DFT results

[PET-OMat-S+D3(BJ) (machine-learned potential)] rock-salt NaBr (Fm-3m, #225), (001) in-plane biaxial strain of +1.2%: volume = 26 Å³/atom; vs experimental value: unstrained NaBr (Fm-3m): volume = 26.64 Å³/atom (diffraction)
[DFT (PBEsol)] TaVS5 (Pm): mean distance from the S site to its first shell of neighbours = 2.379 Å
[optB88-vdW] orthorhombic K2CuAs (Cmcm, #63): volume = 27 Å³/atom
[PET-MAD-S 1.6 (machine-learned potential)] InN (F-43m) (remark: without LO-TO splitting): highest zone-center phonon frequency = 458 cm-1; vs experimental value: InN (F-43m): highest zone-centre phonon = 457 cm⁻¹ (film, Raman scattering)
[PBE+U] CuCrV2O8 (C2/m): formation energy = -2.0 eV/atom
[PET-OMat-S+D3(BJ) (machine-learned potential)] Zn2GeP2Br2 (C2): lowest optical phonon at the zone centre (negative if imaginary) = 68.53 cm⁻¹
[GLLB-SC] monoclinic Pb2P2O7 (P2_1/c, #14) (remark: doubtful): hole mass (harmonic mean over directions) = 1.044 m_e
[DFT (PBEsol)] monoclinic MgVAsO6 (Cm, #8), at 4.5 GPa: computed smallest direct gap = 2.023 eV
[PET-OMat-S+D3(BJ) (machine-learned potential)] SnGeSSe3 (P3m1), -2.4% biaxial strain in the (0001) plane: energy relative to the unstrained cell = 11.53 meV/atom, mean in-plane stress, positive in tension = -3.301 GPa
[DFT (r2SCAN)] NiGe (Pnma), on the lattice of RhGe: density of states within about 0.4 eV of the Fermi level = 0.391 states/eV per atom
[DFT (PBE)] cubic ErS (F-43m, #216): volume = 30 Å³/atom; vs experimental value: ErS (Fm-3m): volume = 20.15 Å³/atom (diffraction)
[DFT (PBE)] tetragonal Al2CoNi (P4/mmm, #123) (remark: doubtful: it includes the strain energy of another functional's geometry): formation energy = -0.6 eV/atom
[DFT (PBEsol)] W2MoSi6 (C222), +1% biaxial strain in the (001) plane: energy relative to the unstrained cell = 3.538 meV/atom, mean in-plane stress, positive in tension = 4.177 GPa
[DFT (LDA)] Zn4SeS3 (P-43m), at 10 GPa: computed smallest direct gap = 2.413 eV
[DFT (PBE)] wurtzite Si0.5Ge0.5 (P6_3mc, #186), under biaxial strain of -2.4% in the (0001) plane, other dimensions fixed: lowest optical phonon at the zone centre (negative if imaginary) = 68.04 cm⁻¹
[DFT (PBEsol)] trigonal B3PSb2 (P3m1, #156), (0001) in-plane biaxial strain of +2%: hole mass (harmonic mean over directions) = 0.221 m_e, energy relative to the unstrained cell = 11.04 meV/atom, mean in-plane stress, positive in tension = 5.446 GPa
[revPBE+D3(BJ)] w-AlN, (10-10) in-plane biaxial strain of -1%: hole mass (harmonic mean over directions) = 0.686 m_e, energy relative to the unstrained cell = 2.596 meV/atom, mean in-plane stress, positive in tension = -4.121 GPa
[DFT (LDA)] cubic ordered PbTe0.75Se0.25 (P-43m, #215): formation energy = -0.1 eV/atom
[HSEsol] orthorhombic Ga2AlN2Sb (Imm2, #44): computed band gap = 0.0 eV
[vdW-DF-cx] rhombohedral CuAlAsCl (R3m, #160): volume = 22 Å³/atom
[rev-vdW-DF2] H2NiO2 (P-3m1), +0.75% biaxial strain in the (0001) plane: strain normal to the (0001) plane = -0.627 %
[PET-OMAD-S (machine-learned potential)] rutile HfO2 (remark: without LO-TO splitting): highest zone-center phonon frequency = 773 cm-1; vs experimental value: HfO2 (P21/c): highest zone-centre phonon = 773 cm⁻¹ (Raman scattering)
[DFT (LDA)] monoclinic ordered Bi2Se1.5Te1.5 (P2/m, #10) (remark: doubtful: the gap is so narrow that the bands may be crossed or inverted): computed band gap = 0.1 eV
[DFT (PBEsol)] tetragonal MgScSe2I (I-4m2, #119), shear strain of +0.75% between the [001] and [100] directions: lowest optical phonon at the zone centre (negative if imaginary) = 34.52 cm⁻¹, mean electronic relative permittivity = 5.927, long-wavelength refractive index (mean over directions) = 2.434
[DFT (PBEsol)] Mn3S2Se (I-4m2), spins ferromagnetic: largest spin moment on one atom = 4.189 μB
[PET-MAD-S 1.6 (machine-learned potential)] trigonal KTlBr2 (P-3m1, #164): formation energy = -1.6 eV/atom
[PET-OMAD-S (machine-learned potential)] NaTl-type LiAl, +2% strain applied along the [001] axis (remark: without LO-TO splitting): highest zone-center phonon frequency = 357 cm-1
[revPBE] orthorhombic MnCoF4 (Cmm2, #35): largest spin moment on one atom = 4.458 μB
[DFT (PBEsol)] Ge2Bi2Te, two-dimensional (2D) nanosheet: mean distance to the nearest neighbour = 2.684 Å, height between the outermost atoms = 8.040 Å, lattice constant a = 4.087 Å, mean distance from the Bi site to its 3 nearest neighbours = 2.725 Å
[MS2] In2VPO8 (Amm2), +3.6% biaxial strain in the (001) plane: computed smallest direct gap = 3.080 eV
[MACE-MPA-0 (machine-learned potential)] YNbO4 (P-4m2): lowest optical phonon at the zone centre (negative if imaginary) = -182.7 cm⁻¹
[rev-vdW-DF2] rhombohedral B6N5P (R32, #155): formation energy = -0.9 eV/atom